Computed values

optB88-vdW+U gives C6H15Cl3CuN2O in Pna21 a net moment of 0.04 μB per atom. DFT-HSE06 gives SrSnSe2 in Cm, no. 8 a computed band gap of 0.82 eV. HISS predicts that Ca6SnSiNF in F-43m, no. 216 has a Poisson's ratio (Hill average) of 0.162, a longitudinal speed of sound in a polycrystal of 6.056 km/s, a transverse speed of sound in a polycrystal of 3.847 km/s and an elastic Debye temperature of 445.4 K. DFT-PBEsol predicts that Nb7Cr in I4/mmm, no. 139 has a lowest optical phonon at the zone centre (negative if imaginary) of 110.3 cm⁻¹. DD-r2SCANH predicts that cuprite (red copper oxide) (+2.25% shear deformation between [110] and [001]) has a computed smallest direct gap of 1.774 eV. In the lab, unstrained Cu2O (cuprite, Pn-3m) shows a band gap of 2.1 eV. LAK gives MnRh2In in P4/mmm, no. 123 ((001) in-plane biaxial strain of +2%, no out-of-plane cell relaxation) a net moment of 1.18 μB per atom. MACE-MPA-0 (machine-learned potential) predicts that Pt2Ni3Pb4 in P3m1, no. 156 (fixed Pt2Ni3Sn4 cell) has a bulk modulus of 154 GPa. PET-OMat-S (machine-learned potential) predicts that Ti6NiPt in Pm-3, no. 200 has an energy of formation of -0.42 eV per atom. MACE-MPA-0 (machine-learned potential) predicts that Ta4Au in Fmmm, no. 69 (-0.8% (001) biaxial strain) has an energy relative to the unstrained cell of 1.773 meV/atom and a mean in-plane stress, positive in tension of -1.987 GPa. BLYP gives scandium dioxide (ScO2) in C2/m, no. 12 (-2.4% (001) biaxial strain) a mean electron mass of 1.45 electron masses. DFT-PBEsol predicts that In2Al4PSb5 in P3m1 has a reflectance at 589 nm of 41.86 %, a refractive index at 589 nm of 4.570, an extinction coefficient at 589 nm of 0.647, a refractive index at 193 nm of 0.806 and an extinction coefficient at 193 nm of 2.211. DFT-PBEsol predicts that NaScTe2 in R-3m, no. 166 has a hole mass (harmonic mean over directions) of 0.257 m_e. MGGAC gives GaAl2Bi3 in P3m1, no. 156 a mean electron mass of 0.02 electron masses. r2SCAN+D3(BJ) gives C4H6N4O3S2 in P-1, no. 2 (at 3 GPa) a mean electron mass of 2.51 electron masses. PBEsol+DMFT gives Mo2IrO6 in P-3m1, no. 164 (at 7.5 GPa) (remark: not the ground state) a largest lasting moment of a d shell in the paramagnet of 1.837 μB and a largest instantaneous moment of a d shell of 2.174 μB. DFT (LDA) predicts that SrCo2GeP in Fmm2 (I4mm order) has a computed band gap of 0.00 eV. DFT-PBEsol gives calcium silicon nitride (CaSiN2) in I-42d, no. 122 an elastic constant C13 of 109.8 GPa, an elastic constant C33 of 133.4 GPa, an elastic constant C44 of 111.1 GPa, a Poisson's ratio (Hill average) of 0.269, a longitudinal speed of sound in a polycrystal of 8.587 km/s and a transverse speed of sound in a polycrystal of 4.829 km/s. DFT-r2SCAN gives ordered Ga0.5Al0.5N in C2/m, no. 12 a mean distance from the Ga site to its 6 nearest neighbours of 2.086 Å. DFT-HSE06 predicts that LiCuAg2Cl4 in Amm2, no. 38 (remark: doubtful: it includes the strain energy of another functional's geometry) has an energy relative to the I-42m order of -0.264 meV/atom. DFT-PBEsol predicts that Fe3Co2Al3 in R3m (at 3 GPa) has a volume of 11.0 Å³ per atom. DFT-r2SCAN predicts that Ba3Ge4 in Immm, no. 71 (at 4.5 GPa) has a lattice constant a of 4.149 Å, a lattice constant b of 4.913 Å, a lattice constant c of 19.07 Å, a density of 6.003 g/cm³, a mean distance to the nearest neighbour of 2.873 Å and a shortest distance from Ge to its first shell of neighbours of 2.497 Å. DFT-PBEsol gives Ag2CuAl4 in R3m, no. 160 (-2% (0001) biaxial strain) a volume of 15.1 Å³ per atom. DFT-r2SCAN gives HfCo2NiSi5 in P3m1, no. 156 ([0001] axis strained uniaxially by -0.8%) a volume of 13.8 Å³ per atom. DD-r2SCANH gives C6H4ClNO in P2_1, no. 4 (-1% (100) biaxial strain) a computed smallest direct gap of 3.306 eV. BEEF-vdW gives Y4PdAl3 in Pmm2, no. 25 a volume of 24.2 Å³ per atom. DFT-HSE06 gives Ni2MnFe in P4/mmm, no. 123 a net moment of 1.95 μB per atom. DFT-r2SCAN gives Zr6GeSb2 in P-62c, no. 190 a density of 7.225 g/cm³, a mean distance to the nearest neighbour of 2.881 Å, a lattice constant a of 7.572 Å and a lattice constant c of 7.993 Å. DFT-r2SCAN predicts that Ba3ZrTi2O9 in Pmm2, no. 25 (+2% (010) biaxial strain) has a lattice constant a of 4.159 Å, a lattice constant b of 11.95 Å, a lattice constant c of 4.242 Å, a density of 5.852 g/cm³, a mean distance to the nearest neighbour of 2.130 Å and a shortest distance from O to its first shell of neighbours of 1.810 Å. PET-OMAD-S (machine-learned potential) predicts that ordered Zr0.8Ti0.2Mg in P4/mmm, no. 123 (+1% (001) biaxial strain) has a volume of 20.6 Å³ per atom. DFT-r2SCAN predicts that L12 CrPd3 has a density of states within about 0.4 eV of the Fermi level of 1.066 states/eV per atom and a largest spin moment on one atom of 3.518 μB. MACE-MPA-0 (machine-learned potential) predicts that RhMn in Pm-3m (remark: not the ground state; doubtful: the cell's symmetry or starting geometry may have kept it from a lower structure) has a volume of 14.2 Å³ per atom. Experimentally, RhMn (Pm-3m) has a volume of 14.10 Å³/atom (diffraction). MN12-SX gives Tl2CdZnF6 in Fm-3m, no. 225 a computed band gap of 5.12 eV.